Computed values

Calculations on P at the Te position (P_Te) (site 5 of 6) in ZnCd5Te6 (Pm, No. 6) (1 in every 12 substituted) with HSE06 yield a calculated width of the largest electronic gap close to EF of 1.519 eV and a calculated E_LUMO − E_HOMO of 0.000 eV.

Calculations on Hg at the Zn position (Hg_Zn) in ZnAu2At4 (P-42m, No. 111) (1 in every 4 substituted) with HSE06 yield a calculated width of the largest electronic gap close to EF of 0.984 eV and a calculated E_LUMO − E_HOMO of 0.984 eV.

Calculations on Se2S (P2_1, No. 4) with PBEsol+D3(BJ) yield a calculated width of the largest electronic gap close to EF of 1.343 eV and a calculated E_LUMO − E_HOMO of 1.343 eV.

Calculations on a neutral Al vacancy in Al2O3 (Cm) (30-atom cell) with DD-RSH-CAM (remark: doubtful) yield a calculated width of the largest electronic gap close to EF of 3.526 eV. Experiment gives undoped Al2O3 (phase not stated) a band gap of 8.8 eV (approximate).

Calculations on Zn3Se2Te (C222, No. 21) with HSE06 yield a calculated width of the largest electronic gap close to EF of 2.098 eV and a calculated E_LUMO − E_HOMO of 2.098 eV.

With evGW0@r²SCAN, we obtain for Bi at the Se position (Bi_Se) (4-fold site) in Y2CaSe4 (P2/m, No. 10) (1 in every 16 substituted) (remark: doubtful) a calculated width of the largest electronic gap close to EF of 1.076 eV and a calculated E_LUMO − E_HOMO of 1.076 eV.

With LC-ωPBE, we obtain for Te at the Br position (Te_Br) (next to 2 K, 3 Rb and 1 Tl) in TlKRb2Br4 (P2/m, No. 10) (1 in every 16 substituted) (remark: doubtful) a calculated width of the largest electronic gap close to EF of 6.430 eV.

With r²SCAN, we obtain for Ni at the Zn position (Ni_Zn) in zinc-blende ZnO (1 in every 27 substituted) (remark: doubtful: the run may have ended in a false, metastable or unconverged electronic or spin state) a calculated width of the largest electronic gap close to EF of 1.044 eV and a calculated E_LUMO − E_HOMO of 0.000 eV. As measured, undoped ZnO (zinc blende, F-43m) has a band gap of 3.27 eV.

With HSE06, we obtain for 3R-GaCuO2 a calculated width of the largest electronic gap close to EF of 2.414 eV and a calculated E_LUMO − E_HOMO of 2.414 eV. Measurements on it find a band gap of 2.55 eV (powder, optical absorption).

With HSE06, we obtain for As substituting for S (site 2 of 4) in HgZn2S3 (R3) (1 in 24) a calculated width of the largest electronic gap close to EF of 1.811 eV and a calculated E_LUMO − E_HOMO of 0.000 eV.

Calculations on Cl at the S position (Cl_S) in AlGaCu2S2Se2 (C2, No. 5) (Cl doping level: 25%) with DD-RSH-CAM yield a calculated width of the largest electronic gap close to EF of 1.184 eV and a calculated E_LUMO − E_HOMO of 0.000 eV.

Calculations on S at the O position (S_O) (1-fold site) in CrAgO3F (C2/m, No. 12) (1 in every 12 substituted) with HSE06+D3(BJ) yield a calculated width of the largest electronic gap close to EF of 2.321 eV and a calculated E_LUMO − E_HOMO of 2.321 eV.

With N12-SX, we obtain for Nb substituting for Hf in Cs2Ag2HfSe4 (C222) (1 in 4) a calculated width of the largest electronic gap close to EF of 1.503 eV, a calculated E_LUMO − E_HOMO of 1.067 eV, a total spin magnetic moment of the cell of 1 μ_B and a largest on-site spin moment of 0.689 μ_B.

Calculations on monoclinic LaTaO4 (P21/c) with LDA yield a calculated width of the largest electronic gap close to EF of 3.422 eV and a calculated E_LUMO − E_HOMO of 3.422 eV.

With r²SCAN, we obtain for Ni at the Ge position (Ni_Ge) in β-Ge3N4 (Ni doping level: 16.7%) (remark: doubtful: the moment doesn't fit the electron count, so bands are partly filled on this k-mesh) a calculated width of the largest electronic gap close to EF of 0.293 eV and a calculated E_LUMO − E_HOMO of 0.000 eV.

Calculations on Bi substituting for S (site 2 of 2) in In2Ga2SSe3 (P1) (1 in 4) with HSE06+D3(BJ) yield a calculated width of the largest electronic gap close to EF of 0.761 eV and a calculated E_LUMO − E_HOMO of 0.000 eV.